| Compound | Symmetry | Case | Theory | Calculated band gap [eV] | lab value |
|---|---|---|---|---|---|
| AlSb (aluminum antimonide) | F-43m, no. 216 | start: r²SCAN | GW (G0W0 from r²SCAN) | 1.9 | band gap 1.6 eV |